Q: What does HSE06+D3 give for Pb3Bi(PO4)3 (space group Cc)?
A: The lattice parameter along the a axis is 10.345 Å, the lattice parameter b is 14.601 Å, the c-axis lattice parameter is 8.945 Å and the unit cell parameter beta is 125.25 deg.

As measured, VDyO4 (I41/amd) has a band gap of 3.65 eV (powder, diffuse reflectance).
Task: estimate the r2SCANh result for VDyO4 (space group I41/amd) (remark: 4f levels left out).
Answer: calculated band gap 4.26 eV

In experiments on Ti3Au (Pm-3n), a = 5.1 Å (cP8).
Task: estimate the DFT-PBE result for beta-Ti3Au (space group Pm-3n).
Answer: lattice parameter along the a axis 5.109 Å

In experiments on FeGdO3 (Pnma), the bulk modulus is 182 GPa (FeGdO3-type perovskite, isothermal, from high-pressure compression).
Q: What does rev-vdW-DF2, under hydrostatic pressure give for FeGdO3 (space group Pnma)?
A: The B0 is 174 GPa.